Al₂B₂N₃As (P3m1) by PBE -> calculated band-gap energy 0.0 eV
SrPbZr₂O₆ (Pmm2) by GW (G0W0 from PBEsol) -> calculated band-gap energy 4.4 eV
TlTaO₄ (Cmc2₁) by HSE06@PBE -> calculated band-gap energy 1.9 eV
GaS (R3̄m) by PBE -> calculated band-gap energy 1.4 eV; vs experiment: GaS (3-layer polytype, R-3m): band gap 2.55 eV (film, room-temperature photoluminescence)
cubic CaF₂, (001) in-plane biaxial strain of +2%, no out-of-plane cell relaxation by GW (G0W0 from PBE) -> calculated band-gap energy 10.3 eV; vs experiment: unstrained CaF2 (Fm-3m): band gap 12.1 eV
cubic LaAlO3 (Pm-3m) by GW (G0W0 from PBE) -> calculated band-gap energy 4.7 eV; vs experiment: LaAlO3 (perovskite, R-3c): band gap 5.6 eV
cubic perovskite SrTiO₃, (001) in-plane biaxial strain of +0.8% by HSE06 -> calculated band-gap energy 3.2 eV; vs experiment: unstrained SrTiO3 (Pm-3m): band gap 3.2 eV (298 K)
Sn₂PtTe₆ (P3̄m1) by LDA (VWN) -> calculated band-gap energy 0.0 eV